Calculated properties

compound; space group; system; theory; result; observed
Nb4Si3P5(001) slab; #111; slab: large; the study of adsorption in BEEF-vdW (on RPBE's structures); BEEF-vdW ensemble uncertainty in the H adsorption energy 0.06 eV; -
Bi2MgTe4; #12; -; HSE06 with spin-orbit coupling; "minimum direct gap minus fundamental gap from HSE06 with spin-orbit coupling 0.07 eV; Eg(HSE06) − Eg(HSE06+SOC) 0.89 eV"; -
LaAg35; P4/mmm; (100) surface; DFT (r2SCAN); surface formation energy 1.0 J m⁻²; -
Ti2ReAl; #51; -; DFT (r2SCAN); "D_calc 8.27 g/cm³; formation energy with respect to competing phases 14 meV atom⁻¹; total density of states (TDOS) at EF 0.24 per eV per atom"; -
(NO2)8(PBrF5)(PF6)7; Amm2; -; HSE06+D3; atomic volume 13 A^3/atom; -
Pd3Pb3Bi4; Immm; no spin; r²SCAN+rVV10; "D_calc 11.16 g/cm³; cohesive energy (E_coh) 3.45 eV/atom; total density of states (TDOS) at EF 0.457 per eV per atom"; -
Au4Al3(110) slab; #139; -; DFT (r2SCAN); WF 4.7 eV; -
Mn2Fe3(112) slab; #15; -; DFT (r2SCAN); WF 4.2 eV; -
gallium arsenate (GaAsO4); #14; -; r²SCAN+rVV10, averaged at 300 K; average hole effective mass 3.36 mₑ; -
ScMgHfGaB5; P-3m1; -; DFT (r2SCAN); "D_calc 6.07 g/cm³; formation energy with respect to competing phases 20 meV atom⁻¹; cohesive energy (E_coh) 5.80 eV/atom; total density of states (TDOS) at EF 0.16 per eV per atom"; -
YRu2B2(010) slab; #70; -; DFT (r2SCAN); WF 4.1 eV; -
Ba3InN; Pm-3m; -; DFT (r2SCAN); "D_calc 5.12 g/cm³; formation energy with respect to competing phases 86 meV atom⁻¹; cohesive energy (E_coh) 3.18 eV/atom; total density of states (TDOS) at EF 0.67 per eV per atom"; -
Ca3ZnMnO6; R-3c; -; DFT (r2SCAN); "modulus of rigidity (G) 75 GPa; Young's modulus of elasticity 191 GPa"; -
Ni6Al2C(111) slab; #225; -; RPBE; DFT (RPBE) adsorption energy for H* -0.80 eV; -
PbMn3(PO4)3; #74; -; r²SCAN+U; atomic volume 13 A^3/atom; volume = 12.49 Å³/atom (296 K, diffraction)
Ca4Ga; Pbcm; -; DFT (r2SCAN); ΔHf -0.2 eV/atom; -
SnGe7; P-43m; -; hybrid DFT (HSE06); atomic volume 24 A^3/atom; -
K5Ti3ON5; #5; -; DFT (r2SCAN); atomic volume 19 A^3/atom; -
Pd6Cu2AsS; #3; -; hybrid DFT (HSE06); "D_calc 9.81 g/cm³; formation energy with respect to competing phases 68 meV atom⁻¹"; -
Pd8InB(10-10) slab; #162; -; DFT (r2SCAN); surface formation energy 1.6 J m⁻²; -
GaAl3O6(110) slab; #33; -; DFT (r2SCAN); surface formation energy 1.9 J m⁻²; -
Y4Ta12O35S; #1; -; r²SCANh; "calculated electronic band gap Eg with SOC included 3.21 eV; D_calc 7.98 g/cm³; formation energy with respect to competing phases 33 meV atom⁻¹"; -
Hf3NbGaGe7(001) slab; #44; -; DFT (r2SCAN); r2SCAN molecular adsorption energy of H2 -0.06 eV; -
Ac4Si2PO8Cl; #11; -; hybrid DFT (HSE06); calculated band gap Eg 3.1 eV; -